Zr6MnSn2 [P-62m, no. 189] was studied in PBEsol, where its average volume per atom equals 20.8 A^3/atom.

Within PBEsol, Zr3Co3Zn2Hg [Amm2, no. 38] (under biaxial strain of -4.5% in the (001) plane, other dimensions fixed) is found to have an average nearest-neighbor distance ⟨d_NN⟩ of 2.471 Å, a shortest bond length from Zr to its first coordination sphere of 2.545 Å and a distance from Zr to its farthest first-shell neighbor of 3.025 Å.

Within PET-OMAD-S (machine-learned potential), Ag2In2Te3S [C2, no. 5] is found to have a formation energy per atom of -0.25 eV atom⁻¹.

Within LDA, FePd7 [Fm-3m, no. 225] is found to have an elastic modulus C44 of 104.6 GPa, a highest spin moment of any atom of 3.280 Bohr magnetons, a spin-orbit-induced magnetic anisotropy energy (positive for an easy axis) of 0.000 meV atom⁻¹, a magnetocrystalline anisotropy constant K (K > 0 for an easy axis) of 0.000 MJ/m³, an atomic orbital magnetic moment (most magnetic element) of 0.073 Bohr magnetons and a Poisson's ratio from the Hill-averaged bulk and shear moduli of 0.351.

Within HSEsol, ReMo2Se4Te2 [P3m1, no. 156] is found to have a total magnetic moment per atom of 0.10 μB per atom.

β-indium monoselenide [P63/mmc, no. 194] (+2% strain along [0001], no Poisson relaxation) was studied in evGW@r2SCAN, where its calculated electronic band gap equals 1.69 eV. In experiments on unstrained InSe (P63/mmc), the band gap is 1.34 eV (single crystal, 17 K, optical absorption edge).

Ga3B4N4P3 [R3m, no. 160] (at 1.5 GPa) was studied in r2SCAN+rVV10, where its average volume per atom equals 11.1 A^3/atom.

Within r2SCAN, La2PdZnSb2O2 [P-4m2, no. 115] is found to have a lattice parameter along the a axis of 4.105 Å, a length of lattice vector c of 10.07 Å, a density of 7.096 g/cm^3 and an average nearest-neighbor distance ⟨d_NN⟩ of 2.546 Å.

Within rev-vdW-DF2, Hf2MoSe2Te4 [P3m1, no. 156] is found to have an average DOS within approximately ±0.2 eV of the Fermi level of 0.456 states/eV per atom.

Within PBEsol, AuCu4Ag2In2 [C2/m, no. 12] is found to have an average volume per atom of 15.3 A^3/atom.

cubic perovskite SrNbO3 was studied in r2SCAN, where its lattice parameter along the a axis equals 4.039 Å, its density equals 5.761 g/cm^3, its average nearest-neighbor distance ⟨d_NN⟩ equals 2.187 Å, its shortest bond length from O to its first coordination sphere equals 2.019 Å and its distance from O to its farthest first-shell neighbor equals 2.019 Å. When it is measured, a = 4.023 Å (cubic perovskite).

C4H9NO4Se [Pc, no. 7] (at 2 GPa) was studied in r2SCAN+D3(BJ), where its m_h* (harmonic average over directions) equals 1.679 m₀.

Within SG4, C20H10N4O2 [P-1, no. 2] (at 3 GPa) is found to have an electron band mass of 1.42 m₀.

Within r2SCAN, Y3CuAg2Ga3 [P-62m] is found to have an average volume per atom of 20.2 A^3/atom.

BaMnOsO6 [P312, no. 149] was studied in r2SCAN, where its highest spin moment of any atom equals 2.693 Bohr magnetons.

LaOs2Zn2C [P4/mmm, no. 123] was studied in r2SCAN+rVV10, where its average volume per atom equals 15.8 A^3/atom.

LaNiCuSi2 [P4/nmm, no. 129] was studied in rSCAN, where its average DOS within approximately ±0.2 eV of the Fermi level equals 0.368 states/eV per atom.

Within vdW-DF-cx, Sr2RuS4 [I4/mmm, no. 139] (at 2 GPa) is found to have an average volume per atom of 21.7 A^3/atom.

ScIn2SiO2 [C2/c, no. 15] (at 1 GPa) was studied in SOGGA11, where its average DOS within approximately ±0.4 eV of the Fermi level equals 0.288 states/eV per atom.

Within TPSS, alpha-Sr2CrO4 [I4/mmm, no. 139] is found to have an average DOS within approximately ±0.2 eV of the Fermi level of 0.405 states/eV per atom, an electron spin polarization in an energy window around E_F of 99.68 % and a highest spin moment of any atom of 1.850 Bohr magnetons.

Within MS0, TlFeH6 [R-3] (remark: not the ground state) is found to have a total magnetic moment per atom of 0.13 μB per atom.

Within r2SCAN, CaMgPd2Si2 [P-3m1] is found to have an average DOS within approximately ±0.2 eV of the Fermi level of 0.390 states/eV per atom.

Within SevenNet-0 (machine-learned potential), VMnCoPt [Pmmm, no. 47] (remark: doubtful: it relaxed to a cell whose proportions differ from the given one's by over 8%) is found to have an incompressibility of 159 GPa.

Within PBEsol, SrAg2SeTe [P3m1, no. 156] ((10-10) biaxial strain, ε = -3%) is found to have an E(ε) − E(0) of 11.17 meV atom⁻¹ and an average in-plane stress (tensile positive) of -2.349 GPa.

Within HISS, gamma-MoC [P-6m2] (+3.6% shear strain between [0001] and [11-20]) is found to have a calculated electronic band gap of 0.00 eV. As measured, unstrained MoC (NaCl type, Fm-3m) has a band gap of 0 eV (a metal, no gap).

C12H36Cl12O6S6Tc3 [P-1, no. 2] was studied in BEEF-vdW, where its total magnetic moment per atom equals 0.12 μB per atom.

Al6BSb7 [R3m] was studied in PBEsol, where its average DOS within approximately ±0.4 eV of the Fermi level equals 0.064 states/eV per atom.

Within vdW-DF-cx, Co3PtCu [R3m, no. 160] (at 2.5 GPa) is found to have an average DOS within approximately ±0.2 eV of the Fermi level of 0.951 states/eV per atom, an electron spin polarization in an energy window around E_F of -65.72 % and a highest spin moment of any atom of 1.721 Bohr magnetons.

LaY2O4 [Cmcm, no. 63] ((001) biaxial strain, ε = +0.75%) was studied in MACE-MPA-0 (machine-learned potential), where its E(ε) − E(0) equals 1.121 meV atom⁻¹ and its average in-plane stress (tensile positive) equals 1.583 GPa.

rambergite (manganese monosulfide) (at 3 GPa) was studied in r2SCAN (remark: not the ground state), where its total magnetic moment per atom equals 2.50 μB per atom.

CoCuAl2 [P4/mmm] (on the lattice of RuCuAl2) was studied in PBEsol (remark: without LO-TO splitting), where its highest-frequency Γ mode without LO–TO splitting equals 384 cm^-1.

Within LDA, Rb2SrZn2S4 [C2/m, no. 12] is found to have a calculated direct gap E_g,dir of 2.222 eV.